When a neutral Po vacancy (1-fold site) in PoS in P1 (24-atom cell) is calculated with WC, the theoretical widest gap in the density of states around E_F is 0.220 eV and the theoretical gap between the highest occupied and lowest unoccupied levels is 0.000 eV.
We ran DFT (PBEsol) on a nitrogen-for-carbon substitution (next to 4 Si) in orthorhombic SnSi₅C₆ in C222 (1 in 12) and found that its theoretical widest gap in the density of states around E_F is 1.324 eV and its theoretical gap between the highest occupied and lowest unoccupied levels is 0.000 eV.
We ran hybrid DFT (HSE06) on the neutral fluorine vacancy (2-fold site) in tetragonal cesium lead fluoride CsPb₂F₅ in I4/mmm (32-atom cell) and found that its theoretical widest gap in the density of states around E_F is 1.948 eV, its theoretical gap between the highest occupied and lowest unoccupied levels is 1.190 eV and its total magnetic moment per cell is 1 μB.
We ran hybrid DFT (HSE06) on a tungsten-for-germanium substitution in cubic In₂Ge₂O₇ in Fd3̄m (1 in 8) (remark: doubtful: the moment doesn't fit the electron count, so bands are partly filled on this k-mesh) and found that its theoretical widest gap in the density of states around E_F is 2.182 eV, its theoretical gap between the highest occupied and lowest unoccupied levels is 0.000 eV, its total magnetic moment per cell is 1.5 μB and its maximum atom-resolved spin moment is 0.693 μB. In experiments on undoped In2Ge2O7 (C2/m), the band gap is 4.43 eV.
When Ni substituting for Sb in Sb2Se2Te in R-3m (1 in 26) is calculated with hybrid DFT (HSE06) (remark: doubtful: the k-mesh, or the interpolation on it, may be too coarse), the theoretical widest gap in the density of states around E_F is 0.647 eV and the total magnetic moment per cell is 3 μB.
We ran ωB97X on BaV3O8 in P21/m and found that its theoretical widest gap in the density of states around E_F is 8.376 eV, its theoretical gap between the highest occupied and lowest unoccupied levels is 8.376 eV and its maximum atom-resolved spin moment is 0.981 μB.
When a germanium-for-molybdenum substitution in fergusonite-type MoCaO₄ (1 in 4) is calculated with r2SCAN+rVV10, the theoretical widest gap in the density of states around E_F is 2.873 eV and the theoretical gap between the highest occupied and lowest unoccupied levels is 0.374 eV. Experimentally, undoped MoCaO4 (tetragonal scheelite, I41/a) has a band gap of 4.5 eV (single crystal, optical absorption).
We ran DFT (PBEsol) on a germanium-for-phosphorus substitution in cubic Zn₄P₆N₁₂O in I4̄3m (1 in 12) and found that its theoretical widest gap in the density of states around E_F is 2.918 eV and its theoretical gap between the highest occupied and lowest unoccupied levels is 0.000 eV.
When an arsenic-for-selenium substitution (site 3 of 3) in monoclinic Ga₈TeSe₃S₄ in Cm (16.7% As) is calculated with HSE06+D3(BJ), the theoretical widest gap in the density of states around E_F is 1.354 eV and the theoretical gap between the highest occupied and lowest unoccupied levels is 0.000 eV.
When a bromine-for-selenium substitution (site 3 of 3) in orthorhombic CdCu₂GeSe₄ in Pmn2₁ (1 in 16) is calculated with PBE0 (remark: doubtful), the theoretical widest gap in the density of states around E_F is 0.919 eV. Measurements on undoped CdCu2GeSe4 (wurtz-stannite, Pmn21) find a band gap of 1.2 eV (300 K, direct).
When a neutral Cl interstitial in RbCaVCl6 in P312 (27-atom cell) is calculated with DFT (PBEsol) (remark: doubtful), the theoretical widest gap in the density of states around E_F is 1.103 eV.
When a neutral Na vacancy in Na2FeSe2 in Ibam (30-atom cell) is calculated with vdW-DF2 (remark: not the ground state; doubtful: the cells may differ in a second way, such as a distortion that only some of them made, so their differences needn't come from the stated change), the theoretical widest gap in the density of states around E_F is 0.427 eV and the theoretical gap between the highest occupied and lowest unoccupied levels is 0.000 eV.
When the neutral sulfur vacancy (next to 1 Mg and 3 Zn) in tetragonal magnesium cadmium zinc sulfide MgCdZn₆S₈ in P4̄2m (32-atom cell) is calculated with DFT-LDA, the theoretical widest gap in the density of states around E_F is 1.830 eV and the theoretical gap between the highest occupied and lowest unoccupied levels is 1.830 eV.
We ran DFT (r2SCAN) on tetragonal magnesium silver tin telluride MgAg₂SnTe₄ in I4̄ and found that its theoretical widest gap in the density of states around E_F is 0.646 eV and its theoretical gap between the highest occupied and lowest unoccupied levels is 0.646 eV.
We ran LC-ωPBE on a neutral potassium antisite on the rubidium site (next to 4 Bi, 1 Cs, 3 K and 3 Rb) in trigonal Cs-Rb-K-Bi compound CsRb₃K₂Bi₂ in P3m1 (32-atom cell) and found that its theoretical widest gap in the density of states around E_F is 4.322 eV and its theoretical gap between the highest occupied and lowest unoccupied levels is 4.322 eV.
When Ga8TeSe4S3 in P3m1 is calculated with HSE06+D3(BJ), the theoretical widest gap in the density of states around E_F is 1.105 eV and the theoretical gap between the highest occupied and lowest unoccupied levels is 1.105 eV.
When a sulfur-for-selenium substitution (site 2 of 2) in monoclinic Cd₂Mg₂Se₃Te in C2 (1 in 12) is calculated with HISS, the theoretical widest gap in the density of states around E_F is 2.781 eV and the theoretical gap between the highest occupied and lowest unoccupied levels is 2.781 eV.
We ran DFT (PBEsol) on cubic radium zirconium tin oxide Ra₂ZrSnO₆ in Fm3̄m and found that its theoretical widest gap in the density of states around E_F is 3.841 eV and its theoretical gap between the highest occupied and lowest unoccupied levels is 3.841 eV.
We ran hybrid DFT (HSE06) on a neutral thallium antisite on the iodine site in a sheet of actinium thallium iodide AcTlI (24-atom cell) and found that its theoretical widest gap in the density of states around E_F is 0.400 eV, its theoretical gap between the highest occupied and lowest unoccupied levels is 0.400 eV and its total magnetic moment per cell is 2 μB.
We ran DFT-LDA on monoclinic CsHPtF₆ in C2 and found that its theoretical widest gap in the density of states around E_F is 2.097 eV and its theoretical gap between the highest occupied and lowest unoccupied levels is 2.097 eV.
When a cesium-for-barium substitution in orthorhombic perovskite TiBaO₃ (1 in 8) is calculated with hybrid DFT (HSE06) (remark: doubtful: a missing or small moment may come from starting with too little spin, or none), the theoretical widest gap in the density of states around E_F is 3.852 eV, the total magnetic moment per cell is 0.000 μB and the maximum atom-resolved spin moment is 0.000 μB. When undoped TiBaO3 (perovskite, P4mm) is measured, the band gap is 3.3 eV (approximate).
We ran PBEsol0 on tetragonal Rb-Na-Mg-Bi compound RbNaMg₂Bi₂ in P4mm and found that its theoretical widest gap in the density of states around E_F is 1.195 eV and its theoretical gap between the highest occupied and lowest unoccupied levels is 1.195 eV.
When a copper-for-magnesium substitution in normal spinel Al₂MgO₄ (25% Cu) is calculated with DFT (PBEsol) (remark: doubtful: the cells may differ in a second way, such as a distortion that only some of them made, so their differences needn't come from the stated change), the theoretical widest gap in the density of states around E_F is 3.526 eV and the theoretical gap between the highest occupied and lowest unoccupied levels is 0.000 eV.
When Cd2Hg2Se3Te in P3m1 is calculated with r2SCAN50, the theoretical widest gap in the density of states around E_F is 2.364 eV and the theoretical gap between the highest occupied and lowest unoccupied levels is 2.364 eV.